PET-MAD-S 1.6 (machine-learned potential) gives InGa2B2N5 [I-4m2] an elastic constant C44 of 126.6 GPa, a νH of 0.271, a polycrystalline longitudinal sound velocity of 8.148 km s⁻¹, an isotropic aggregate VS of 4.569 km s⁻¹ and a θD from elastic constants of 713.0 K.
PBEsol predicts that SrCaHfIrO₆ [I-4] (+0.75% [100] uniaxial strain) has a V/N of 12.5 Å^3/atom.
PBE gives SnSi₅C₆ [C2] (under 15 GPa) an effective mass of electrons of 0.29 mₑ.
PBE gives Hf2Ni2Sn [P4/mbm] (+1% uniaxial strain along [001]) a density of states within about 0.2 eV of the Fermi energy of 0.435 states/eV per atom, a strain energy of 0.621 meV atom⁻¹ and a uniaxial stress (tension positive) of 1.149 GPa.
PBE predicts that BiIn2GaSe6 [R3] (+5.4% shear strain between [11-20] and [0001]) has an average nearest-neighbour interatomic distance of 2.681 Å, a shortest Se–X distance (X in the first shell) of 2.606 Å and a d_max from Se to its first coordination shell of 3.070 Å.
rev-vdW-DF2 gives alpha-PbO [P4/nmm] (+1.5% biaxial strain in the (001) plane) a calculated lowest direct band-gap energy E_dir of 2.127 eV. When unstrained PbO (P4/nmm) is measured, the smallest direct gap is 2.84 eV (300 K, optical absorption).
PET-MAD-S 1.6 (machine-learned potential) gives matlockite-type CaFI (remark: without LO-TO splitting) an ω_max(Γ) of 341 cm^-1.
PBE+D3(BJ) predicts that P₂S₃ [P2₁/c] has a volumetric mass density of 2.435 g/cc, an average nearest-neighbour interatomic distance of 2.136 Å, a unit cell dimension a of 5.206 Å, a unit-cell parameter b of 12.83 Å, a c-axis lattice parameter of 8.017 Å and a conventional unit cell angle β of 126.3 degrees.
vdW-DF-cx gives SnGeSeTe [R3m] (+3% uniaxial strain along [0001]) a V/N of 27.2 Å^3/atom.
AM05 predicts that WNbC [P3m1] has a V/N of 13.0 Å^3/atom.
PBEsol predicts that TaNi₃Cu₃Ga [Pmmm] (under 12 GPa) has a unit cell dimension a of 3.622 Å, a unit-cell parameter b of 3.777 Å, a c-axis lattice parameter of 6.650 Å, a volumetric mass density of 11.27 g/cc, an average nearest-neighbour interatomic distance of 2.441 Å and a shortest Ta–X distance (X in the first shell) of 2.486 Å.
WC predicts that ordered Sc₀.₅In₀.₂₅Ga₀.₂₅N [C2] (remark: doubtful: it includes the strain energy of another functional's geometry) has an energy relative to the ordered Pmm2 structure of 4.164 meV atom⁻¹.
PBE predicts that L12 AuCu3 [Pm-3m] (on the lattice of PdCu3) (remark: without LO-TO splitting) has an ω_max(Γ) of 231 cm^-1.
LDA predicts that NiCoB₂ [I-4m2] has a formation enthalpy of -0.44 eV per atom.
MACE-MPA-0 (machine-learned potential) gives ordered K₀.₅Rb₀.₅Au [Fm-3m] ((001) plane strained biaxially by -0.8%) (remark: without LO-TO splitting) an ω_max(Γ) of 98 cm^-1.
SevenNet-0 (machine-learned potential) predicts that TaInO₂ [P-6m2] has a bulk modulus K of 116 GPa.
PET-OMat-S (machine-learned potential) predicts that Ti₂TaCo₃ [Cm] (-2.4% [001] uniaxial strain) has a V/N of 13.6 Å^3/atom.
LDA gives Ga₅BN₄Sb₂ [P3m1] a density of states within about 0.4 eV of the Fermi energy of 0.128 states/eV per atom.
LDA predicts that Ti₂CN [R-3m] ((0001) plane strained biaxially by +1.5%) has a density of states within about 0.2 eV of the Fermi energy of 0.318 states/eV per atom, an average vF of 6.065 10⁵ m/s, a strain energy of 8.067 meV atom⁻¹ and an average in-plane stress (tensile positive) of 9.176 GPa.
PBE predicts that Li₂TaSbO₆ [R3] (under 6 GPa) (remark: without LO-TO splitting) has an ω_max(Γ) of 848 cm^-1.
PBE predicts that 14H-SiC [P3m1] (remark: doubtful: the k-points may have missed a band edge, or a crossing of bands) has an effective mass of electrons of 0.47 mₑ. When SiC (6H, P63mc) is measured, the electron mass is 0.61 m_e.
r2SCAN gives Li₂FeTe₂ [P-4m2] ((001) plane strained biaxially by -0.5%) (remark: not the ground state) a magnetic moment of 0.80 Bohr magnetons per atom.
r2SCAN predicts that InAlPSb [P3m1] (-0.8% biaxial strain in the (10-10) plane) has a c-axis lattice parameter of 7.020 Å, a volumetric mass density of 4.532 g/cc, an average nearest-neighbour interatomic distance of 2.550 Å, a shortest Al–X distance (X in the first shell) of 2.504 Å, a d_max from Al to its first coordination shell of 2.644 Å and a strain along the (10-10) plane normal of 0.589 %.
Tersoff (force field) predicts that wurtzite GaAs [P6₃mc] has a V/N of 22.6 Å^3/atom. In experiments on GaAs (F-43m), the volume is 22.59 Å³/atom (diffraction).
PET-MAD-S 1.6 (machine-learned potential) predicts that Zr8Si7Ge [C2/m] has a V/N of 18.6 Å^3/atom.
r2SCAN gives Ta₂I [C2/m] a density of states within about 0.2 eV of the Fermi energy of 0.808 states/eV per atom and an average vF of 3.901 10⁵ m/s.
LDA gives Si₂CO₆ [C222] (remark: doubtful) a direction-averaged hole mass mh (harmonic mean) of 2.302 mₑ.
rev-vdW-DF2 predicts that L12 HfRh₃ ((001) plane strained biaxially by -3.6%) has a minimum optical phonon frequency ω_min at the Γ point (imaginary modes negative) of 120.1 cm^-1.
LDA predicts that Ni₂Cu₃ [C2/m] ((001) plane strained biaxially by -1.2%) (remark: doubtful) has a density of states within about 0.2 eV of the Fermi energy of 0.761 states/eV per atom.
PBE gives K6TaNbO16 [C2] (-3% biaxial strain in the (001) plane, other dimensions held) a strain energy of 8.864 meV atom⁻¹ and an average in-plane stress (tensile positive) of -2.765 GPa.
RPBE gives HgZnSSe [R3m] a calculated lowest direct band-gap energy E_dir of 0.436 eV.
PBE+U predicts that Mn₂Se₃O₉ [P6₃/m] has a largest single-site spin moment (m_max) of 4.160 μB.